Computed values

- Cu6Ni5 in C2/m: r2SCAN bulk modulus 186 GPa
- CuIr2Tb2 in Immm: r2SCAN bulk modulus 133 GPa
- Hg3Cu6Sb4S12 in R3: r2SCAN bulk modulus 59 GPa
- MoRh15Co8S32 in R-3m: r2SCAN bulk modulus 103 GPa
- HfAsSe in Immm: r2SCAN+rVV10 bulk modulus 108 GPa
- rhombohedral antimony telluride: r2SCAN bulk modulus 21 GPa; vs experiment: bulk modulus = 36.1 GPa (alpha, rhombohedral, powder, equation of state from earlier experiments)
- LAMOX in P1: r2SCAN+rVV10 bulk modulus 92 GPa
- Bi4In4CdS in R3m: r2SCAN+rVV10 bulk modulus 40 GPa